rhombohedral LiNbO₃ (#161), biaxial ε∥ = -1%, (101̄0) plane by HSE06@PBE → calculated smallest direct gap 5.459 eV; vs expt.: unstrained LiNbO3 (R3c): smallest direct gap = 4.0 eV (single crystal, 298 K, direct transition)
HgSbSeS₂, freestanding sheet, biaxial strain ε∥ = +0.8% by PBEsol → electron affinity 4.8 eV
ordered Ba₀.₅Ca₀.₅TiO₃ (#123), biaxial ε∥ = +2.4%, (110) plane by LDA → calculated Eg 1.6 eV
KLaZrTiO₆ (#10) by PBE+U → V/N 13 A^3/atom
CuAu-ordered Ga₀.₅Al₀.₅N by PW91 → calculated Eg 2.7 eV
Mg2InVO6 (Cc), +3% biaxial strain in the (001) plane, other dimensions held by PBE → energy relative to the unstrained structure 15.03 meV/atom, mean in-plane normal stress in the tension-positive convention 6.418 GPa
MnNi2 (I4/mmm) by PET-OMat-S (machine-learned potential) → ΔEf 0.0 eV atom⁻¹
Ag₃Al₅ (#123), biaxial ε∥ = +1%, (001) plane by r2SCAN → V/N 17 A^3/atom
MgGeSn₂O₆ (#146) by LDA+U (remark: doubtful) → effective mass of electrons 1.43 m_0
ZrTiCo2Bi2 (P-4m2), on the lattice of ZrTiCo2Sb2 by BLYP → minimum optical phonon frequency ω_min at the Γ point (imaginary modes negative) 68.80 1/cm
WMo3Se2Te6 (Pm), -1% biaxial strain in the (001) plane by HSE06@PBE → calculated Eg 1.2 eV
ordered Ta₀.₂₅Nb₀.₇₅ (#225) by PET-OMat-S (machine-learned potential) → bulk modulus B0 172 GPa
Cu₂NiSn (#63), biaxial ε∥ = +0.5%, (001) plane by PBEsol → calculated Eg 0.0 eV
Co2FeSi (Fm-3m) by PBE → average electron speed at the Fermi level 2.898 10⁵ m/s, Voigt–Reuss–Hill shear modulus 78.52 GPa, Young's modulus (Voigt–Reuss–Hill average) 208.6 GPa, elastic modulus C11 252.8 GPa, elastic modulus C12 177.6 GPa, elastic modulus C44 127.9 GPa
Na2Li2TeSe3 (P3m1) by PBE → V/N 24 A^3/atom
Cu6AlGa (Pmm2) by optB88-vdW → V/N 13 A^3/atom
InAlO₃ (#161) by r2SCAN → calculated smallest direct gap 3.106 eV
Sc₂AlN₃ (#139), biaxial ε∥ = +2.4%, (110) plane by PET-OMat-S+D3(BJ) (machine-learned potential) → V/N 11 A^3/atom
LaPb₂TaO₆ (#12), biaxial ε∥ = -1.2%, (001) plane by r2SCAN → longest Ta bond length in the first coordination shell 2.017 Å, strain component in the direction normal to (001) 1.633 %
Sr₂RuNbO₆ (#87), biaxial ε∥ = +0.8%, (001) plane by MACE-MPA-0 (machine-learned potential) → energy relative to the unstrained structure 1.146 meV/atom, mean in-plane normal stress in the tension-positive convention 1.716 GPa
BaAlSiH (P3m1), +3% biaxial strain in the (10-10) plane, other dimensions held by PBEsol → energy relative to the unstrained structure 12.74 meV/atom, mean in-plane normal stress in the tension-positive convention 3.314 GPa
IrCo₂ (#71), biaxial ε∥ = +4.5%, (010) plane by PET-OMat-S (machine-learned potential) → V/N 12 A^3/atom
TaMo₃N₄ (#12) by PBEsol → ΔEf -0.8 eV atom⁻¹
AlB₅P₆ (#8) by PBE → ρ 2.815 g/cm3, mean NN distance 1.999 Å, a-axis length 17.41 Å, b 3.287 Å, cell parameter along the c axis 5.500 Å, cell angle beta (conventional cell) 90.13 deg
ordered CdS₀.₂₅Se₀.₅Te₀.₂₅ (#6), biaxial ε∥ = +0.75%, (010) plane by PBEsol → energy relative to the unstrained structure 0.674 meV/atom, mean in-plane normal stress in the tension-positive convention 0.521 GPa
Ga2AlAsSb2 (P3m1) by PBE+D3(BJ) → ΔEf -0.2 eV atom⁻¹
Ag₂PbTe₃ (#9) by MACE-MPA-0 (machine-learned potential) → ΔEf -0.1 eV atom⁻¹
ordered CdS₀.₄Se₀.₄Te₀.₂ (#119), external pressure of 2 GPa by PBEsol → V/N 27 A^3/atom
Co2Ag2AlAs (P3m1) by optB86b-vdW → V/N 15 A^3/atom
TiSi₂O₆ (#21) by PBE → calculated smallest direct gap 4.276 eV
rhombohedral Sb, uniaxial strain ε = +1.2% along [0001] by PBEsol → V/N 30 A^3/atom; vs expt.: unstrained Sb (R-3m): volume = 30.14 Å³/atom (diffraction)
Si3Ge2Sn (P3m1), +2% uniaxial strain along [1-100] by PBE → V/N 24 A^3/atom